compound, symmetry, functional, remark, T_Debye [K], lab value
diamond-cubic Ge, Fd-3m, HSE06, -, 378, Debye temperature 374 K (pure)
C40 VSi2, P6422, B3LYP, -, 787, "Debye temperature 665 K (calorimetric, low-temperature specific heat)"
Mn5Si3-type Zr5Si3, P63/mcm, B3LYP, -, 466, "Debye temperature 434 K (calorimetric, low-temperature specific heat)"
hexagonal WC, P-6m2, HSEsol, -, 688, "Debye temperature 493 K (hexagonal, calorimetric, computed per mole of metal atoms, not per mole of all atoms, low-temperature specific heat)"
vulcanite CuTe, Pmmn, PBE0, -, 146, -
cobalt triantimonide skutterudite, -, HSE06+D3, -, 361, Debye temperature 307 K (skutterudite)
CrB-type niobium monoboride, -, PBE0, -, 795, Debye temperature 566 K (0 K)
rock-salt potassium bromide, Fm-3m, B3LYP, -, 170, Debye temperature 177 K (representative value)
orthorhombic CaBi2, Cmcm, r²SCAN0, -, 150, "Debye temperature 157 K (orthorhombic ZrSi2 type, single crystal, calorimetric, low-temperature specific heat in 500 Oe)"
rock-salt potassium chloride, Fm-3m, HSE06, -, 234, Debye temperature 230 K (approximate)
Ba4Cu3Ge20, Pm-3n, HSE06+D3, perhaps far from converged in the k-mesh, 270, "Debye temperature 258 K (clathrate, single crystal, single-crystal X-ray diffraction)"
berthierite (FeSb2S4), -, HSE06, -, 228, "Debye temperature 247 K (orthorhombic berthierite, ceramic, calorimetric, heat capacity below 6 K)"